Computed values

Mo3W4Ta4 (C2/m, no. 12) by r²SCAN => theoretical energy band gap 0.00 eV
Ru3Ca2O8 (C2/m, no. 12) by r²SCAN => a-axis length 11.47 Å, lattice constant b 5.682 Å, c 5.294 Å, D_calc 5.282 g/cm³, avg. NN distance r_NN 2.026 Å, lattice parameter β (conventional cell) 111.2 deg
In2O3 (C2/m), (001) surface, 13.2 Å film by LDA => electron affinity (EA) 6.14 eV [measured: In2O3 (Ia-3): electron affinity 4.5 eV]
Al2La3Ge4 (C2/m, no. 12) by r²SCAN => formation energy per atom -0.73 eV atom⁻¹
CoNbSi(001) slab (P4/nmm, no. 129), 6.2 Å film by r²SCAN => specific surface energy 2.48 J m-2
WTi4Hf (Cmmm, no. 65) by r²SCAN => formation energy per atom 0.06 eV atom⁻¹
Y3IrAg2 (P-3m1), (10-10) surface, 8.6 Å film by vdW-DF-C09 => N(E) within ~0.2 eV of E_F 0.716 states/eV per atom
Pd2Sr2Ba(110) slab (Cmc2_1, no. 36), 13.2 Å film by GGA-PBEsol => specific surface energy 0.67 J m-2
manganese monoxide (P-62m, no. 189) by GGA-PBEsol (remark: doubtful) => volume 9.8 Å^3/atom [measured: MnO (Fm-3m): volume 11.02 Å³/atom (diffraction)]
B6As5Sb (Pm, no. 6), V(As)[0] (site 4 of 5), 48-atom cell, from the pure elements by GGA-PBEsol => defect formation energy 5.82 eV
Ba2Pt3 (C2/c), neutral Pt interstitial, 30-atom cell by HISS => N(E) within ~0.4 eV of E_F 0.227 states/eV per atom
lanthanum indate (Imma, no. 74) by HSE06+BSE => refractive index at 589 nm including excitonic effects 2.172
In5GaP2As4 (P3m1), neutral As-on-P antisite (next to 3 Ga and 1 In), 48-atom cell, from the pure elements by HSE (remark: doubtful: it includes the strain energy of another functional's geometry) => defect formation energy -0.20 eV
AuPdYMg(110) slab (F-43m, no. 216), 9.6 Å film by HSE => theoretical energy band gap 0.00 eV
Tl2ZnSnSe4 (I-42m), (100) surface, 12.0 Å film by HSE => theoretical minimum direct band gap 1.351 eV
FeCo2 (P-3m1), Ru substituting for Fe, 1 in 12 by GGA-PBEsol => N(E) within ~0.4 eV of E_F 1.072 states/eV per atom, spin polarisation of the electronic states near the Fermi level -60.83 %, M_tot per cell 71.09 μ_B, largest single-site spin moment (m_max) 2.694 μ_B
InIrO4(001) slab (P2_1/c, no. 14), 5.2 Å film by r²SCAN => specific surface energy 1.46 J m-2
B1 lead(II) sulfide, I(S), 1 in 16 by HSE (remark: doubtful: it includes the strain energy of another functional's geometry) => substitutional energy 1.17 eV
NbVMnSe4 (P1), Cl substituting for Se (next to 1 Mn, 1 Nb and 2 V), 1 in 16 by PBEsol+DMFT => largest screened d-shell local moment in the paramagnetic phase 4.068 μ_B, largest instantaneous d-shell moment m_inst 4.149 μ_B
Sr2Cu4ZnSi3 (C222), As substituting for Si (4-fold site), 1 in 9 by OFR2 => N(E) within ~0.4 eV of E_F 0.410 states/eV per atom
SnHfS4 (P2_1/m, no. 11), 2D sheet, 1 layer by r²SCAN+D3(BJ) => cleavage energy 0.30 J m-2
Be8Rb2As5P (P2/m, no. 10) by PET-MAD-S 1.6 (machine-learned potential) => polycrystalline shear modulus in the Voigt-Reuss-Hill approximation 46.89 GPa, Hill Young's modulus E_H 110.8 GPa, maximum zone-centre phonon frequency ω_max of the modelled cell 615.5 cm^-1, mixing energy relative to RbBe4P3 and RbBe4As3 in the R-3m structure 1.767 meV/atom, Voigt-Reuss-Hill Poisson ratio ν_VRH 0.182, aggregate compressional wave velocity V_P 5.601 km/s
In6Ga2Bi (C2/m) by WC (remark: doubtful: it includes the strain energy of another functional's geometry) => formation energy per atom 0.03 eV atom⁻¹
stannite CdAg2GeSe4 (I-42m, no. 121) by GGA-PBEsol => volume 25.7 Å^3/atom
Au2Pd(10-11) slab (R-3m, no. 166), 6.1 Å film by r²SCAN+SOC => vacuum work function 5.08 eV
BiTb2O2 (I4/mmm, no. 139) by GGA-PBEsol => a-axis length 3.848 Å, c 13.23 Å, D_calc 9.473 g/cm³, avg. NN distance r_NN 2.477 Å, shortest interatomic distance 2.223 Å [measured: a = 3.9, c = 13.326 Å (ThCr2Si2 type, polycrystal, powder XRD Rietveld)]
Ga7Cu2Sr3(100) slab (C2/m, no. 12), 13.7 Å film by r²SCAN (remark: doubtful) => specific surface energy 0.74 J m-2
Bi3PS3(010) slab (P2_1/m, no. 11), 4.1 Å film by LDA => E_vac − E_VBM 5.18 eV
Ru7Ba2O18 (P-1, no. 2) by GGA-PBEsol => N(E) within ~0.4 eV of E_F 0.627 states/eV per atom
RhCaGe2 (C2/m, no. 12), Ge(Rh)[0], 32-atom cell by r²SCAN => N(E) within ~0.4 eV of E_F 0.383 states/eV per atom
CuAg2Au5 (C2/m, no. 12), Cu(i)[0], 32-atom cell by r²SCAN+SOC => N(E) within ~0.4 eV of E_F 0.288 states/eV per atom
NiPdCo2 (P3m1, no. 156), Cu(Pd) (next to 3 Co and 9 Pd), 25% Cu by AM05+SOC (remark: doubtful: the average over energy may be far from the value at the Fermi level itself, and can even change the other way) => N(E) within ~0.4 eV of E_F 1.096 states/eV per atom